SnGe<sub>9</sub> [#44], [100] axis strained uniaxially by +0.75%; CHGNet 0.3.0 (machine-learned potential); strain energy per atom 0.060 meV/atom; uniaxial stress (tension positive) 0.097 GPa
HfTiSi<sub>2</sub> [#11], +0.8% biaxial strain parallel to (001); GGA-PBEsol; lattice parameter along the a axis 5.139 Å; cell length b 3.714 Å; c lattice constant 6.629 Å; D<sub>calc</sub> 7.417 g cm⁻³; average nearest-neighbour interatomic distance 2.529 Å; distance from titanium to the closest atom in its first coordination shell 2.586 Å
zinc-blende SiGe [F-43m], at 4 GPa; PBEsol+D3(BJ) (remark: without LO-TO splitting); ω<sub>max</sub>(Γ) 434 cm⁻¹; vs experimental value: Si0.5Ge0.5 (diamond-type random alloy, Fd-3m): highest zone-centre phonon 490 cm⁻¹ (film, 300 K, Raman scattering)
Zr2AlC MAX phase [P63/mmc], -0.5% uniaxial strain along [0001]; GGA-PBEsol; DOS within ~0.2 eV of E<sub>F</sub> 0.340 states/eV per atom; strain energy per atom 0.294 meV/atom; uniaxial stress (tension positive) -1.026 GPa
PdNi<sub>7</sub>Ge<sub>4</sub>Si<sub>4</sub> [#6], [001] axis strained uniaxially by +1.6%; r²SCAN; largest Si–ligand distance in the first coordination shell 2.818 Å; mean ε<sub>trans</sub> -0.535 %
hexagonal HfBaSi3O9 [P-6c2, hexagonal], +1.6% biaxial strain in the (0001) plane, other dimensions held; GGA-PBEsol; CBM effective mass 0.55 m_e
TaCrN<sub>2</sub> [#123], +4.5% biaxial strain parallel to (001); HSE; theoretical electronic band gap 0.0 eV
HfFe<sub>5</sub>Sn<sub>2</sub>Ge<sub>2</sub> [#8], +1% biaxial strain parallel to (100); GGA-PBE; magnetic moment per atom 0.8 μ_B/atom
GaS [#187]; MACE-MPA-0+D3(BJ) (machine-learned potential); volume 22 Å³ per atom; vs experimental value: GaS (P63/mmc): volume 21.57 Å³/atom (diffraction)
Y<sub>3</sub>Sc<sub>2</sub>In<sub>3</sub>N<sub>8</sub> [#6], [010] axis strained uniaxially by +1.5%; optB88-vdW; theoretical direct band gap 1.298 eV
cubic BaCl<sub>2</sub>; B3PW91; theoretical electronic band gap 7.3 eV
rocksalt ScN, +3% biaxial strain parallel to (111); LDA; strain energy per atom 29.08 meV/atom; ⟨σ<sub>∥</sub>⟩ (tension positive) 13.97 GPa
wurtzite ZnS [P63mc]; LDA; volume 19 Å³ per atom; vs experimental value: volume 19.81 Å³/atom (diffraction)
Co<sub>3</sub>NiGeSi<sub>3</sub> [#146], -1% biaxial strain parallel to (0001); GGA-PBEsol; DOS within ~0.2 eV of E<sub>F</sub> 0.394 states/eV per atom; strain energy per atom 2.786 meV/atom; ⟨σ<sub>∥</sub>⟩ (tension positive) -4.112 GPa
wurtzite AlN [P63mc], +3.6% biaxial strain in the (0001) plane; r²SCAN; volume 11 Å³ per atom; vs experimental value: unstrained AlN (P63mc): volume 10.43 Å³/atom (diffraction)
Mo<sub>4</sub>S<sub>2</sub>SeTe<sub>5</sub> [#156]; r²SCAN (remark: doubtful: it includes the strain energy of another functional's geometry); heat of formation -0.5 eV/atom
Sr<sub>2</sub>ZrHfO<sub>6</sub> [#38]; GGA-PBE (remark: doubtful); hole effective mass (harmonic mean over directions) 1.345 m_e
FeGe2 [Fmmm]; RPBE; DOS within ~0.4 eV of E<sub>F</sub> 0.424 states/eV per atom; maximum spin magnetic moment on a single atom 1.339 Bohr magnetons; vs experimental value: FeGe2 (I4/mcm): ordered moment 1 μB (for Fe, 4.2 K, approximate)
Ti<sub>3</sub>Nb<sub>3</sub>C<sub>4</sub>Si<sub>2</sub> [#156]; SevenNet-l3i5 (machine-learned potential); heat of formation -0.7 eV/atom
Co3Pt3Ni2 [Pmm2]; LAK; DOS within ~0.2 eV of E<sub>F</sub> 0.825 states/eV per atom; spin polarization near the Fermi level -69.24 %; maximum spin magnetic moment on a single atom 2.174 Bohr magnetons
SnSi<sub>2</sub>Ge<sub>3</sub> [#9], +1.5% biaxial strain parallel to (001); GGA-PBE (remark: doubtful: the gap is so narrow that the bands may be crossed or inverted); theoretical electronic band gap 0.1 eV
MgSnAs<sub>2</sub> [#122], at the lattice parameters of MgGeAs<sub>2</sub>; r²SCAN; bulk elastic modulus 85 GPa
SnO2 [I4/mmm]; PET-OMat-S (machine-learned potential); volume 30 Å³ per atom; vs experimental value: SnO2 (P42/mnm): volume 11.92 Å³/atom (diffraction)
FeCoPt [#156]; EAM (force field); C<sub>44</sub> 43.95 GPa; Poisson's ratio (Voigt–Reuss–Hill average) 0.374; longitudinal wave speed c<sub>L</sub> in a polycrystal 4.158 km/s; transverse wave speed c<sub>T</sub> in a polycrystalline solid 1.862 km/s; Θ<sub>D</sub> (elastic) 270.9 K